| Compound | Symmetry | Case | Functional | Remark | Result | experiment |
|---|---|---|---|---|---|---|
| 3R-ScCuO$_{2}$ | - | - | GGA-PBE | - | V/N 13 A^3/atom | volume = 12.75 Å³/atom (diffraction) |
| InOBr | Pmmn | +1.5% uniaxial strain along [010] | PBE+D3(BJ) | - | static dielectric constant 8 | - |
| NaBi$_{2}$ | Fd$\bar{3}$m | - | r²SCAN+D3(BJ) | doubtful | density of states within about 0.2 eV of the Fermi energy 0.571 states/eV per atom | - |
| LaYAl2O6 | P4/mmm | - | revPBE | - | reciprocal of the direction-averaged inverse hole effective mass 0.828 m_0 | - |
| TaNb$_{2}$C$_{3}$ | Immm | - | GGA-PBE | - | density of states within about 0.2 eV of the Fermi energy 0.341 states/eV per atom | - |
| V3CdN | Pm-3m | - | GGA-PBEsol | - | magnetic moment 0.0 Bohr magnetons per atom | - |
| SnGeSe2 | Pmc21 | - | rVV10 | - | a 4.088 Å; length of lattice vector b 4.559 Å; lattice parameter c 11.56 Å; mass per unit volume 5.386 g/cm3; mean nearest-neighbour distance 2.665 Å | - |
| HfZrO$_{3}$S | Pmm2 | - | GW (G0W0@PBE) | - | calculated bandgap 2.9 eV | - |
| HfPbGeSiO$_{8}$ | P$\bar{1}$ | - | GGA-PBE | doubtful: it includes the strain energy of another functional's geometry | heat of formation -1.9 eV atom⁻¹ | - |
| IrPtCo2Cu2 | P3m1 | +1.5% uniaxial strain along [0001] | GGA-PBEsol | - | magnetic moment 0.6 Bohr magnetons per atom | - |
| AgSn | P3m1 | - | GGA-PBE | - | ⟨v$_{F}$⟩ 10.96 10⁵ m/s | - |
| Pd2NiSi6 | I4/mmm | - | GGA-PBEsol | - | compression modulus 146 GPa | - |
| Pb$_{3}$W$_{2}$O$_{9}$ | R$\bar{3}$c | - | MACE-MPA-0 (machine-learned potential) | - | V/N 15 A^3/atom | - |
| CrNbO$_{4}$ | Cmmm | - | PET-OMat-S (machine-learned potential) | without LO-TO splitting | highest phonon wavenumber at q = 0 (without LO–TO splitting) 761 cm-1 | - |
| Sr$_{4}$Bi$_{3}$ | I$\bar{4}$3d | +2.4% shear strain between [110] and [001] | PET-OMAD-S (machine-learned potential) | - | strain energy per atom 0.717 meV atom⁻¹; shearing stress (τ) 0.266 GPa | - |
| Fe$_{2}$Co$_{3}$Ni$_{3}$ | Fmmm | -1.5% uniaxial strain along [010] | EAM (force field) | - | V/N 11 A^3/atom | - |
| KMo3S3 | P63/m | -1.5% biaxial strain in the (0001) plane, other dimensions held | PET-OMAD-S+D3(BJ) (machine-learned potential) | - | strain energy per atom 2.176 meV atom⁻¹; mean in-plane stress σ$_{∥}$ (positive = tensile) -1.296 GPa | - |
| YAlO$_{3}$ | R$\bar{3}$c | - | MACE-MPA-0 (machine-learned potential) | - | lowest optical phonon frequency at Γ (imaginary shown as negative) 50.48 cm-1 | - |
| ordered Sn$_{0.75}$Si$_{0.25}$O$_{2}$ | Cmmm | +3% uniaxial strain along [001], other dimensions held | rigid-ion Morse (force field) | - | strain energy per atom 13.48 meV atom⁻¹; applied uniaxial stress (σ > 0 for tension) 12.65 GPa | - |
| Ru2Ge3 | P-4c2 | - | r²SCAN | - | calculated smallest valence-to-conduction band gap at the same k-point 0.444 eV | band gap = 0.34 eV (tetragonal high-temperature phase, high-temperature phase, gap derived from resistivity, resistivity vs temperature) |
| Cd$_{2}$ZnO$_{3}$ | Immm | - | GGA-PBE | doubtful | density of states within about 0.2 eV of the Fermi energy 0.029 states/eV per atom | - |
| NiRhCuAl | F$\bar{4}$3m | - | MACE-MPA-0 (machine-learned potential) | - | V/N 13 A^3/atom | - |
| TiSn$_{3}$Se$_{8}$ | P$\bar{3}$m1 | - | PBE+D3(BJ) | - | V/N 24 A^3/atom | - |
| SiO2 | P6222 | - | PBE+D3(BJ) | - | calculated smallest valence-to-conduction band gap at the same k-point 5.785 eV | SiO2 (P42/mnm): optical gap = 8.75 eV (single crystal, 290 K, optical absorption threshold) |